{"compound": "Rb4Hf4Ge3O16", "space_group": "R3m, #160", "method": "r2SCANh", "computed lowest direct bandgap [eV]": 4.82, "calculated density [g/cm³]": 4.41, "formation energy with respect to competing phases [meV/atom]": 41}
{"compound": "HgGa2Se2", "space_group": "P-6m2, #187", "method": "HSE06", "computed lowest direct bandgap [eV]": 2.00}
{"compound": "InAl3SbAs3", "space_group": "R3m", "method": "r²SCAN", "computed lowest direct bandgap [eV]": 1.00}
{"compound": "MgBe2S3", "space_group": "P3m1, #156", "method": "HSE06", "computed lowest direct bandgap [eV]": 4.69, "calculated density [g/cm³]": 2.27}
{"compound": "K2TiZnSi2", "space_group": "P-4m2, #115", "method": "r2SCANh", "computed lowest direct bandgap [eV]": 1.33, "calculated density [g/cm³]": 2.75, "formation energy with respect to competing phases [meV/atom]": 156}
{"compound": "HgCd2ZnSb4", "space_group": "I2_12_12_1, #24", "method": "HSE06", "computed lowest direct bandgap [eV]": 1.44, "calculated density [g/cm³]": 5.01, "formation energy with respect to competing phases [meV/atom]": 85}
{"compound": "SbBrF2", "space_group": "Pca2_1, #29", "method": "HSE06", "computed lowest direct bandgap [eV]": 4.93, "computed E_gap with SO coupling [eV]": 4.61}
{"compound": "iron orthoniobate", "space_group": "P-42_1m, #113", "method": "r2SCAN+U", "computed lowest direct bandgap [eV]": 2.50, "computed E_gap with SO coupling [eV]": 2.41, "lab value": "FeNbO4 (phase not stated): band gap = 2.05 eV (indirect, photoelectrolysis quantum efficiency); FeNbO4 (alloy, Pbcn): band gap = 2.08 eV (photoelectrochemical spectral response)"}
{"compound": "ScNb3O6", "space_group": "R32, #155", "method": "HSE06", "computed lowest direct bandgap [eV]": 2.11, "computed E_gap with SO coupling [eV]": 1.71}
{"compound": "Ba2ZrSbO6", "space_group": "R3", "method": "HSE06", "computed lowest direct bandgap [eV]": 3.29, "computed E_gap with SO coupling [eV]": 3.13}
{"compound": "Si4TeS2", "space_group": "Pmn2_1, #31", "method": "HSE06", "computed lowest direct bandgap [eV]": 0.91}
{"compound": "Cs2Cd3Te4", "space_group": "Ibam, #72", "method": "HSE06", "computed lowest direct bandgap [eV]": 2.49, "computed E_gap with SO coupling [eV]": 2.23, "lab value": "band gap = 2.45 eV (direct)"}
{"compound": "MgSi9C9", "space_group": "P3m1", "method": "GGA-PBEsol", "computed lowest direct bandgap [eV]": 2.67}
{"compound": "Mg2BN2Br", "space_group": "P-6m2, #187", "method": "HSE06", "computed lowest direct bandgap [eV]": 4.16, "computed E_gap with SO coupling [eV]": 3.91}
{"compound": "molybdic oxide", "space_group": "P-1, #2", "method": "HSE06", "computed lowest direct bandgap [eV]": 2.91, "lab value": "MoO3 (orthorhombic alpha-MoO3, Pnma): smallest direct gap = 3.2 eV (nanostructure, diffuse reflectance spectroscopy)"}
{"compound": "hafnium molybdate", "space_group": "R-3, #148", "method": "HSE06", "computed lowest direct bandgap [eV]": 5.34}